Calculated properties

Compound  Symmetry  System  Method  Remark  Result  experiment
TaTiN2  Pmc21  -  OFR2  -  energy of formation -1.22 eV/atom  -
In2Ga2NAs3  P3m1  -  PET-OMat-S (machine-learned potential)  -  lowest optical phonon at the zone centre (negative if imaginary) 31.68 cm⁻¹  -
Tl3VO4  Imm2  -0.75% uniaxial strain along [100]  DFT (PBEsol)  -  lowest optical phonon at the zone centre (negative if imaginary) 22.19 cm⁻¹; mean electronic relative permittivity 5.833; long-wavelength refractive index (mean over directions) 2.415  -
cubic BAs  F-43m  +3.6% shear strain between [110] and [001]  r2SCAN meta-GGA  -  lowest optical phonon at the zone centre (negative if imaginary) 680.3 cm⁻¹; mean lattice thermal conductivity at 300 K 1341 W/(m K); mean lattice thermal conductivity at 300 K with a single isotope of each element 1573 W/(m K)  unstrained BAs (F-43m): thermal conductivity = 1320 W/(m K) (295 K)
RbZnSb  P63/mmc  -  DFT (PBEsol)  -  elastic Debye temperature 210.7 K  -
GeTiO4  P2/c  -  r2SCAN meta-GGA  -  bulk modulus 247 GPa  -
Ba2SeH2  I4/mmm  -  WC  -  mean electron mass 0.44 m_e  -
Pd3In  Pmmn  -  r2SCAN meta-GGA  -  volume 16.0 Å³/atom  -
LiAgAl2Se4  I-4  -  HSE06 hybrid DFT  without LO-TO splitting  top optical phonon 370 cm-1  -
SnGeSi  P3m1  +1% biaxial strain in the (0001) plane  DFT (PBEsol)  -  computed band gap 0.00 eV  -
AuAgCu2  I4/mmm  -  MVS  -  density of states within about 0.2 eV of the Fermi level 0.273 states/eV per atom; mean Fermi velocity 11.99 10⁵ m/s  -
NbP  Cmcm  -  DFT-LDA  -  computed band gap 0.00 eV  NbP (I41md): band gap = 0 eV (a metal, no gap)
Na2MnI5Br  I4mm  -  r2SCAN meta-GGA  -  energy of formation -0.99 eV/atom  -
V2Fe  P-3m1  -  PET-OMat-S (machine-learned potential)  -  elastic constant C44 106.4 GPa; Poisson's ratio (Hill average) 0.311; longitudinal speed of sound in a polycrystal 6.587 km/s; transverse speed of sound in a polycrystal 3.453 km/s; elastic Debye temperature 500.0 K  -
V2CoSi2  Immm  -  r2SCAN meta-GGA  -  energy of formation -0.46 eV/atom  -
SnPbCl4  P-1  -  mBJ  -  mean electron mass 0.83 m_e  -
AuAsSe  Cm  -  r2SCAN+D3(BJ)  -  lowest optical phonon at the zone centre (negative if imaginary) 64.64 cm⁻¹  -
Na4Ca4AsP3  P-43m  -  PET-OMAD-S (machine-learned potential)  -  bulk modulus 38 GPa  -
Sb2CrO2Te3  I4/mmm  -  HISS  -  density of states within about 0.2 eV of the Fermi level 0.375 states/eV per atom; spin polarisation near the Fermi level -4.27 %; largest spin moment on one atom 3.653 μB  -
AgIn4  C2/m  -  DFT (PBEsol)  -  mean distance from the In site to its 12 nearest neighbours 3.240 Å  -
MgSc2SiO6  R-3  -  r2SCAN meta-GGA  -  lowest optical phonon at the zone centre (negative if imaginary) 215.5 cm⁻¹; mean lattice thermal conductivity at 300 K 10.38 W/(m K); lattice thermal conductivity across the c axis at 300 K 10.98 W/(m K); lattice thermal conductivity along the c axis at 300 K 9.161 W/(m K); mean lattice thermal conductivity at 300 K with a single isotope of each element 10.41 W/(m K)  -
Zr2PbGeS6Se2  Cm  at 3 GPa  rVV10  without LO-TO splitting  top optical phonon 494 cm-1  -
Ba2Ag2Cd2S5  C2/m  -  PET-OMAD-S+D3(BJ) (machine-learned potential)  -  energy of formation -1.12 eV/atom  -
K4AuI2Cl  P2/m  -  HSE06 hybrid DFT  -  computed band gap 3.93 eV  -